DFT results

Q: What does r2SCAN give for W3NbSe3S5 (Pm)?
A: The DOS within ~0.4 eV of EF is 0.357 states/eV per atom.

Q: What does PBE give for Mo2Ta2CN(100) (I-4m2) (thickness t = 8.7 Å)?
A: The work function Φ is 3.61 eV.

Q: What does PBE give for CrAgK3SeO8 (P3m1)?
A: The theoretical density is 3.370 g/cm3, the mean NN distance is 1.947 Å, the length of lattice vector a is 5.981 Å, the cell length c is 7.701 Å, the mean Cr–neighbor distance (4 nearest neighbors) is 1.663 Å and the mean Se–neighbor distance (4 nearest neighbors) is 1.683 Å.

Q: What does r2SCAN give for neutral Ti(i) in TaTiPb2O6 (P4/mmm) (supercell size: 30 atoms)?
A: The maximum displacement of a host atom from its unrelaxed position is 0.687 Å.

In the lab, GaS (3-layer polytype, R-3m) shows a band gap of 2.55 eV (film, room-temperature photoluminescence).
Q: What does r2SCAN+D3(BJ) give for an atomically thin sheet of GaS (R-3m) (2L)?
A: The calculated smallest valence-to-conduction band gap at the same k-point is 2.606 eV.

Q: What does PBEsol give for SnPbSTe(11-20) (R3m) (thickness t = 6.5 Å)?
A: The E_vac − E_CBM is 4.07 eV.

Task: estimate the PBE result for SnCa2O4 (Pbam) (remark: doubtful: it includes the strain energy of another functional's geometry).
Answer: formation energy per atom -2.40 eV atom⁻¹

Q: What does PBE give for fcc In(110) (thickness t = 6.8 Å)?
A: The mean NN distance is 3.267 Å, the slab thickness between the outermost nuclei is 4.808 Å and the shortest nearest-neighbor distance is 3.267 Å.

Task: estimate the PBEsol result for the (11-20) surface of InGaAlAs3 (P3m1) (8.3 Å film).
Answer: ionisation energy 5.09 eV

Q: What does WC give for neutral Co(V) in Co2MoVSi2 (P-4m2) (supercell size: 24 atoms) (remark: doubtful)?
A: The DOS within ~0.4 eV of EF is 0.491 states/eV per atom and the spin polarization P close to the Fermi level is -32.64 %.

Experimentally, bulk Al2O3 (sapphire, R-3c) has a band gap of 9.0 eV (300 K).
Task: estimate the HSE06@PBE result for alpha-Al2O3(0001) (thickness t = 6.6 Å).
Answer: calculated smallest valence-to-conduction band gap at the same k-point 6.586 eV

Task: estimate the HSE06@PBE result for the (100) surface of BaSrO4 (Pmn21) (7.6 Å film).
Answer: calculated band-gap energy 3.91 eV

Q: What does PBEsol give for N substituting for O in a sheet of CdH2O2 (1 in 14) (remark: doubtful)?
A: The work function Φ is 3.62 eV.

Task: estimate the PBEsol result for La2OS2(010) (Pnma) (thickness t = 8.1 Å).
Answer: ionisation energy 4.35 eV

Task: estimate the r2SCAN result for neutral v(N) in Ti2N2O (Cmc21) (30-atom supercell, elemental reference states) (remark: doubtful: it includes the strain energy of another functional's geometry).
Answer: E_f 4.27 eV

Task: estimate the LDA result for ZnCd3Te2S2 (Cmm2).
Answer: bulk elastic modulus 64 GPa

Q: What does PBEsol give for GaInNAs (P3m1) (remark: without LO-TO splitting)?
A: The ω_max(Γ) is 539 cm-1.

Q: What does PBEsol give for Sb(Si) (site 7 of 11) in SnSi11 (P3m1) (site fraction 1/44) (remark: doubtful: it includes the strain energy of another functional's geometry)?
A: The substitution energy E_sub is 0.91 eV.

Task: estimate the HSE06 result for a sheet of PdPtBrCl3.
Answer: ionisation energy 7.18 eV

When SiO2 (amorphous) is measured, the electron mass is 0.5 m_e (film, tunnelling effective mass, thermally grown thin oxide, Fowler-Nordheim tunnelling).
Q: What does TASK give for SiO2 (P6422)?
A: The me* is 0.54 m₀.

Task: estimate the PBE+D3(BJ) result for B substituting for Si in GeSi2O6 (C2) (25% B).
Answer: net spin magnetisation per cell 1 μ_B and largest local magnetic moment (spin contribution) 0.160 μ_B

Q: What does r2SCAN give for thortveitite-type Mn2P2O7 (C2/m) (remark: not the ground state)?
A: The net magnetic moment μ is 0.91 μB/atom.

Q: What does PBEsol give for the (100) surface of Zn5S4Te (I-4m2) (7.9 Å film)?
A: The E_vac − E_CBM is 3.80 eV.

Q: What does vdW-DF give for the (010) surface of SnGe2SeTe2 (P3m1) (8.5 Å film) (remark: doubtful: it includes the strain energy of another functional's geometry)?
A: The specific surface energy is 0.23 J/m2.